First-principles data

At the GGA-PBEsol level, RuNi2Ta [No. 63] shows a volume of 13 Å³ per atom.
At the r²SCAN level, Lu2Ca3Ge5 [No. 63] shows a volume of 23 Å³ per atom.
According to HSE, Mo6Li12O23Se [No. 1] has a volume of 14 Å³ per atom.
At the r²SCAN level, ordered Mg0.25Zn0.75O [No. 31] shows a volume of 12 Å³ per atom.
According to rev-vdW-DF2, SrTl2S2 [No. 166] has a volume of 30 Å³ per atom.
According to r²SCAN, WAgBa2O6 [No. 87] has a volume of 15 Å³ per atom.
According to r²SCAN, RhMg2Si [No. 194] has a volume of 17 Å³ per atom.
According to r²SCAN, In2CdCsAs3 [No. 131] has a volume of 31 Å³ per atom.
According to r²SCAN, Y3In2 [P4/mbm] has a volume of 29 Å³ per atom.
At the r²SCAN level, D022 TaNi3 [I4/mmm] shows a volume of 12 Å³ per atom. Experiment gives it a volume of 12.26 Å³/atom (diffraction).
According to r²SCAN, tetragonal WSrO4 has a volume of 15 Å³ per atom.
According to HSE, Sb5O6Cl3 [No. 167] has a volume of 20 Å³ per atom.
According to r²SCAN+rVV10, C4H2BN [No. 160] has a volume of 7 Å³ per atom.
According to r²SCAN+rVV10, CaBa2H6 [No. 187] has a volume of 16 Å³ per atom.
According to r²SCAN+rVV10, Cu2Zn3Br8 [P-4] has a volume of 27 Å³ per atom.
According to r²SCAN, V3Zr2ScN3 [No. 59] has a volume of 13 Å³ per atom.
According to r²SCAN, Zr4N5 [No. 87] has a volume of 13 Å³ per atom.
According to r²SCAN, GdSn2TaV8O28 [P-1] has a volume of 17 Å³ per atom.
According to r²SCAN, NbMgLi3O5 [No. 2] has a volume of 9 Å³ per atom.
At the r²SCAN+rVV10 level, SiBAsO6 [No. 1] shows a volume of 11 Å³ per atom.
According to r²SCAN+rVV10, YLa2O3 [No. 164] has a volume of 16 Å³ per atom.
At the r²SCAN level, TiWPb [P4/nmm] shows a volume of 21 Å³ per atom.
According to r²SCAN+rVV10, B1 YTe has a volume of 29 Å³ per atom. Experiment gives it a volume of 28.30 Å³/atom (diffraction).
At the r²SCAN level, Al7MgSb8 [No. 216] shows a volume of 30 Å³ per atom.